Computed values

Calculations on perfluoropentacene (C22F14) with r²SCAN+rVV10 yield an atomic volume of 10.4 Å^3/atom. Experiment gives it a volume of 11.07 Å³/atom (173 K, diffraction). With PBEsol, we obtain for Y4C5 [Pbam] an atomic volume of 15.6 Å^3/atom. With HSE06, we obtain for CuTe3Y4 [No. 65] an atomic volume of 27.9 Å^3/atom. With r²SCAN+rVV10, we obtain for In5As3Se3 [Pmm2] an atomic volume of 29.0 Å^3/atom. Calculations on HfN4Sc5 [No. 12] with r²SCAN yield an atomic volume of 14.0 Å^3/atom. With PBEsol, we obtain for C2NTi3 [No. 71] an atomic volume of 9.7 Å^3/atom. Calculations on Ag2GeSTe2 [No. 36] with HSE06+D3 yield an atomic volume of 26.5 Å^3/atom. Calculations on scheelite-type BaMoO4 [No. 88] with r²SCAN yield an atomic volume of 16.8 Å^3/atom. Measurements on BaMoO4 (I41/a) find a volume of 16.67 Å³/atom (298 K, diffraction).